Compound  Space group  System  Method  Remark  Result  measured
GaVS₂Se₂  P6̄m2  -  r2SCAN+rVV10  -  net spin moment 0.27 Bohr magnetons per atom  -
Sn₂Mo₂SSe₇  P3m1  -  DFT (LDA)  -  electronic DOS in a window of about ±0.4 eV centered on the Fermi energy 0.387 states/eV per atom  -
Pb3Hf2SnO9  Cm  -  DFT-PBEsol  doubtful  directionally averaged hole effective mass (harmonic mean) 0.899 m_e  -
GeSi₂O₆  C222  uniaxial [010] strain of +0.5%  HSEsol  -  calculated minimum direct band gap 6.174 eV  -
B₂NP  P3m1  -  HSEsol  -  calculated band-gap energy 0.92 eV  -
hexagonal LuFeO₃  P6₃cm  uniaxial [0001] strain of -2.4%  RPBE  -  net spin moment 0.86 Bohr magnetons per atom  unstrained LuFeO3 (orthoferrite, Pnma): saturation moment per atom 0.0108 μB (in a saturating field, weak ferromagnetic moment of canted antiferromagnet)
PbCdSTe  Pmm2  -  DFT-PBEsol  doubtful  electronic DOS in a window of about ±0.2 eV centered on the Fermi energy 0.212 states/eV per atom  -
tetragonal BaTiO3  P4mm  -0.75% biaxial strain in the (001) plane  GW (G0W0@PBEsol)  -  calculated band-gap energy 3.48 eV  unstrained BaTiO3 (tetragonal, P4mm): band gap 3.2 eV
SnGeO₄  P2₁/c  -  DFT-PBE  doubtful  average high-frequency dielectric constant 4.807; polarization-averaged long-wavelength refractive index 2.192  -
Au₃In₂  P3̄m1  uniaxial [112̄0] strain of -0.5%  PET-OMat-S (machine-learned potential)  -  E(ε) − E(0) -0.165 meV atom⁻¹; uniaxial tensile stress (negative in compression) 0.392 GPa  -
Sr₂SnTiO₆  P4/mmm  -  PET-MAD-S 1.6 (machine-learned potential)  -  cell volume per atom 12.7 Å³ per atom  -
CsRbMnO₂  P2₁2₁2₁  -  PBE+U  -  cell volume per atom 28.6 Å³ per atom  -
hcp Cu  P6₃/mmc  (0001) plane strained biaxially by -0.8%  r2SCAN+rVV10  -  cell volume per atom 11.3 Å³ per atom  unstrained Cu (Fm-3m): volume 11.81 Å³/atom (diffraction)
Ge₂SbPO  Cm  -  DFT-PBEsol  -  minimum first-shell coordination distance d_min of P 2.355 Å; maximum first-shell P–neighbour separation r_max 2.376 Å  -
Mg₅ZnO₆  C2/m  (001) plane strained biaxially by -2%  PET-MAD-S 1.6 (machine-learned potential)  -  E(ε) − E(0) 9.361 meV atom⁻¹; average in-plane stress (tensile positive) -8.296 GPa  -
Cd₂SeTe  P4̄m2  -2.4% (001) biaxial strain, out-of-plane dimension fixed  DFT-PBEsol  without LO-TO splitting  top zone-centre optical mode 185 1/cm  -
full-Heusler LiPd₂Ge  -  -  DFT-PBE  -  cell volume per atom 14.0 Å³ per atom  -
V₄BAsP  P6̄2m  -  DFT-PBE  -  enthalpy of formation -0.60 eV per atom  -
WMo₇  P2/m  -  DFT-PBEsol  -  minimum first-shell coordination distance d_min of Mo 2.708 Å; maximum first-shell Mo–neighbour separation r_max 2.716 Å  -
wurtzite ZnS  -  (0001) plane strained biaxially by -2%  DFT-PBE  -  lattice parameter a 3.769 Å; length of lattice vector c 6.382 Å; calculated density 4.121 g/cm3; average nearest-neighbor distance 2.332 Å; minimum first-shell coordination distance d_min of S 2.332 Å; maximum first-shell S–neighbour separation r_max 2.352 Å  unstrained ZnS (wurtzite 2H, P63mc): density 4.09 g/cm³ (X-ray density); unstrained ZnS (wurtzite, P63mc): a = 3.814, c = 6.258 Å (metastable phase, stable above 1020 C)
Ni₃Ag₃Sn₂  Pmm2  -  DFT (LDA)  doubtful: it includes the strain energy of another functional's geometry  enthalpy of formation 0.01 eV per atom  -
VHI  P63/mmc  at 2 GPa  DFT-PBE  -  cell volume per atom 22.6 Å³ per atom  -
tetragonal ZrOS  P4/nmm  uniaxially strained by +3% along [110], zero transverse strain  DFT-PBEsol  -  min. optical phonon freq. at Γ (imag. as negative) 159.1 1/cm  -
Ag3Cu3In2  Pm  -  DFT-PBE  -  calculated density 9.221 g/cm3; average nearest-neighbor distance 2.740 Å; lattice parameter a 5.097 Å; cell length b 4.607 Å; length of lattice vector c 5.715 Å; lattice angle β of the conventional cell 93.25 °  -